DFT results

Q: What does PBE give for Sr2NiMoO6 (I4/m) (remark: not the ground state)?
A: The calculated band gap is 0.75 eV.
In experiments on Sr2NiMoO6 (I4/m), the band gap is 2.1 eV (nanostructure, optical absorption).

Q: What does LDA give for a sheet of PbSeO3 (P21/m) (2 layers)?
A: The conduction band minimum below the vacuum level is 3.09 eV.